With rigid-ion Morse (force field), we obtain for sillimanite (Al$_{2}$SiO$_{5}$) (uniaxial strain ε = +1% along [001]) a volume of 10.1 Å³/atom. Experiment gives unstrained Al2SiO5 (Pnma) a volume of 10.38 Å³/atom (298 K, diffraction).
Calculations on PdAuMg$_{6}$ in No. 123 with PET-OMat-S (machine-learned potential) yield a volume of 19.0 Å³/atom.